First-principles data

Within DFT-r2SCAN, the potassium lead vanadium oxide KPbVO4 [Pnma] is found to have a largest local magnetic moment (spin contribution) of 0.000 μB.

WSiC2 [P3m1] ((0001) in-plane biaxial strain of -3.6%) was studied in SevenNet-l3i5 (machine-learned potential), where its E_strain equals 39.62 meV per atom and its average in-plane stress (σxx + σyy)/2 (tensile > 0) equals -12.92 GPa.

Within WC, intermetallic Ni3Sn2Bi2 [C2/m] is found to have a volume of 19 Å^3/atom.

Within GFN1-xTB (tight binding), ordered Hf0.25Ti0.75O2 [Cmmm] (+1.5% strain along [010], no Poisson relaxation) is found to have an E_strain of 1.692 meV per atom and a stress along the uniaxial loading direction (positive for tension) of 3.645 GPa.

Within revTPSS, an ultrathin sheet of ordered W0.5Mo0.5O3 (biaxial in-plane strain ε = +0.75%) is found to have a theoretical energy gap of 1.4 eV.

Within MACE-MPA-0+D3(BJ) (machine-learned potential), 2H-tungsten(IV) selenide [P63/mmc] ((0001) in-plane biaxial strain of -3%) is found to have a volume of 20 Å^3/atom. When unstrained WSe2 (P63/mmc) is measured, the volume is 20.26 Å³/atom (diffraction).

beta-K2Hg3Ge2S8 was studied in DFT-PBE, where its smallest first-neighbour distance of germanium equals 2.190 Å and its longest Ge–X distance (X = first-shell neighbor) equals 2.283 Å.

Within DFT-PBE, an ultrathin sheet of WTaSe2Te2 (remark: doubtful) is found to have a work function of 4.6 eV.

the potassium silver lutetium chloride K2AgLuCl6 [Fm-3m] was studied in DFT-r2SCAN, where its theoretical minimum direct band gap equals 4.563 eV.

Within DFT-PBE, intermetallic Ni5Zn2Al3 [P4/mmm] ((100) in-plane biaxial strain of -1%) is found to have a mean density of states in a window of roughly ±0.2 eV centred on EF of 0.513 states/eV per atom, an E_strain of 0.759 meV per atom and an average in-plane stress (σxx + σyy)/2 (tensile > 0) of -0.847 GPa.

Within r2SCAN+D4, the potassium magnesium antimonide KMgSb [P4/nmm] ((110) in-plane biaxial strain of -3%) is found to have an E_strain of 20.07 meV per atom and an average in-plane stress (σxx + σyy)/2 (tensile > 0) of -2.033 GPa.

intermetallic V13Co3 [P4/mmm] was studied in MACE-MPA-0 (machine-learned potential) (remark: without LO-TO splitting), where its highest Γ-point phonon frequency equals 265 cm^-1.

Within DFT (LDA), an ultrathin sheet of GaBCO (remark: doubtful) is found to have an ionisation energy of 6.6 eV.

Within DFT-r2SCAN, the tantalum niobium tungsten carbide TaNbWC3 [P3m1] (uniaxial strain ∥ [0001]: -1.5%) is found to have a unit-cell edge length a of 3.153 Å, a lattice parameter c of 7.563 Å, a ρ_calc of 12.59 g/cm^3, an average nearest-neighbor distance ⟨dNN⟩ of 2.204 Å, a smallest first-neighbour distance of tungsten of 2.180 Å and a longest W–X distance (X = first-shell neighbor) of 2.200 Å.

rock-salt sodium bromide [Fm-3m] ((001) in-plane biaxial strain of -1.2%) was studied in AM05, where its low-frequency dielectric constant equals 7. Experiment gives unstrained NaBr (Fm-3m) a static permittivity of 6.28 (tabulated).

Within DFT-r2SCAN, KLaZr2Se6 [P4/mmm] is found to have a theoretical minimum direct band gap of 0.692 eV.